Simulation summary

trigonal Pb3Ge5 [P3m1, trigonal] by PET-OMat-S (machine-learned potential) => bulk modulus 40 GPa
GaAlAsSb [P3m1] by PET-OMAD-S (machine-learned potential) => bulk modulus 54 GPa
rhombohedral CdAl [R-3m, rhombohedral] by PET-MAD-S 1.6 (machine-learned potential) => bulk modulus 74 GPa
cubic germanium(II) telluride [Fm-3m, cubic] by rev-vdW-DF2 => bulk modulus 48 GPa; vs measured: GeTe (R3m): bulk modulus 49.9 GPa
orthorhombic Ti3CoPd2Ge3 [Amm2, orthorhombic] by MACE-MPA-0 (machine-learned potential) => bulk modulus 152 GPa
bcc molybdenum by BLYP => bulk modulus 235 GPa; vs measured: bulk modulus 272.5 GPa (bcc)
rock-salt HfN [Fm-3m] by DFT-PBEsol => bulk modulus 294 GPa; vs measured: bulk modulus 306 GPa (rock salt, from single-crystal elastic constants)
NaAgS [Pnma] by DFT-PBE => bulk modulus 21 GPa
cubic perovskite lead metastannate, under 5 GPa by rVV10 => bulk modulus 174 GPa
Li2InSn [Fm-3m], at 2 GPa by PET-OMat-S (machine-learned potential) => bulk modulus 42 GPa
monoclinic MgCdZn2Se4 [Cm, monoclinic] by MACE-MPA-0 (machine-learned potential) => bulk modulus 48 GPa
cubic perovskite barium zirconium oxide by DFT-PBE => bulk modulus 149 GPa
CoFe [Pm-3m] by SevenNet-l3i5 (machine-learned potential) => bulk modulus 67 GPa; vs measured: bulk modulus 188 GPa (300 K)
orthorhombic Mg10AlAs [Amm2, orthorhombic] by MACE-MPA-0 (machine-learned potential) => bulk modulus 44 GPa
trigonal TiAl5 [P-3m1, trigonal] by EAM (force field) => bulk modulus 76 GPa
body-centered cubic columbium by optB86b-vdW => bulk modulus 182 GPa; vs measured: bulk modulus 169 GPa (bcc)
cubic SnSi3Ge4 [P-43m, cubic] by DFT-PBE => bulk modulus 65 GPa
LaSc2BiO6 [R3] by DFT-PBEsol => bulk modulus 126 GPa
1T-ZrTe2 [P-3m1] by rVV10 => bulk modulus 30 GPa
Cs2NaAlCl6 [Fm-3m] by DFT-PBEsol => bulk modulus 24 GPa
GaSc2N3 [I4/mmm] by DFT-PBE => bulk modulus 194 GPa
rhombohedral ScInN2 [R-3m, rhombohedral] by DFT-PBEsol => bulk modulus 196 GPa
rhombohedral zinc tin trioxide [R32, rhombohedral] by DFT (r2SCAN) => bulk modulus 179 GPa
monoclinic BiSb6 [C2/m, monoclinic] by MACE-MPA-0 (machine-learned potential) => bulk modulus 32 GPa